Simulation summary

Formula  Symmetry  System  experiment  Functional  Remark  Result
Co₃Zn  P4/mmm, tetragonal  (110) surface, 5.3 Å thin film  -  HSE06 hybrid DFT  doubtful: it includes the strain energy of another functional's geometry  γ_surf 1.5 J m⁻²
SrTl2AsP  P1  -  -  PET-OMAD-S (machine-learned potential)  -  VRH shear modulus G 24.42 GPa; Hill-averaged Young's modulus 61.45 GPa; Γ-point frequency of the computational cell's topmost phonon branch 255.7 cm^-1; energy relative to the composition-weighted average of SrTl₂As₂ and SrTl₂P₂ in their R-3m forms 1.310 meV atom⁻¹; Hill-averaged Poisson ratio 0.258; longitudinal sound velocity vl (polycrystalline) 3.254 km/s
Sn₅C₃Ge₂  P3m1, trigonal  v_Sn× (site 1 of 5), calculated in a cell of 30 atoms  -  r2SCAN meta-GGA  -  density of states within about 0.4 eV of the Fermi energy 0.253 states/eV per atom
chalcostibite CuSbS2  Pnma  Ti substituting for Cu, 1 in 8  -  r2SCAN meta-GGA  doubtful: the moment doesn't fit the electron count, so bands are partly filled on this k-mesh  total spin moment per cell 0.778 μB; largest local spin magnetic moment μ_spin 0.617 μB
GeSiO4  I41md  neutral Si-on-Ge antisite, 48-atom cell  -  GW (G₀W₀@PBE)  -  computed max. energy gap near EF 5.658 eV; computed energy separation between the highest filled and lowest empty states 5.658 eV
Li₃RuO₄  P2/c, monoclinic  -  -  DFT-LDA  -  largest local spin magnetic moment μ_spin 1.602 μB
Y₂Sc₃GaN₆  C2/m, monoclinic  Zr_Sc (site 1 of 2), x_Zr = 16.7%  -  HSE06 hybrid DFT  -  computed max. energy gap near EF 1.241 eV; computed energy separation between the highest filled and lowest empty states 0.000 eV
FePtPdNi  Amm2, orthorhombic  v_Ni× (site 1 of 2), pure-element reservoirs, 32-atom supercell  -  r2SCAN meta-GGA  -  E_f 1.4 eV
K₃In₂Br₅  I4/mmm, tetragonal  (110) surface, 6.5 Å thin film  -  HSE06 hybrid DFT  -  computed band gap Eg 3.6 eV
CuSe₂  P6₃/mmc, hexagonal  -  CuSe2 (Pnnm): formation enthalpy = -39.31 kJ/mol (powder, 298.15 K, EMF)  r2SCAN meta-GGA  -  heat of formation -0.1 eV atom⁻¹
CsHg2TlTe3Se  P1  -  -  vdW-DF2  doubtful: it includes the strain energy of another functional's geometry  heat of formation -0.3 eV atom⁻¹
TiIrSi  Pnma, orthorhombic  -  -  HSE06 hybrid DFT  -  density of states within about 0.4 eV of the Fermi energy 0.485 states/eV per atom
Nb₂VAu₂  I4/mmm, tetragonal  neutral vanadium antisite on the Au site, calculated in a cell of 25 atoms  -  r2SCAN+SOC  -  density of states within about 0.4 eV of the Fermi energy 0.812 states/eV per atom
Pt7Ag2  P-31m  (0001) surface, 6.9 Å film  -  GGA-PBEsol  -  computed band gap Eg 0.0 eV
Pd2AgZn  P4/mmm  neutral Ag vacancy, 32-atom cell, from the pure elements  -  r2SCAN+D3(BJ)  -  E_f 1.7 eV
NaAu₃HfTe₄  P-43m, cubic  v_Au×, pure-element reservoirs, 36-atom supercell  -  GAM  -  E_f 0.4 eV